crystal, space group, system, functional, remark, volume [Å³ per atom], expt.
Al₂Ta₃Ti₃C₄, #156, under biaxial strain of +1% in the (10-10) plane, GGA-PBE, -, 13.2, -
P, #64, -, DFT-LDA, -, 17.5, "volume = 19.03 Å³/atom (293 K, diffraction)"
AlMn₃Pt₄, #229, -, r2SCAN meta-GGA, not the ground state, 14.9, -
B₆N₅P, #155, -, GFN1-xTB (tight binding), -, 10.2, -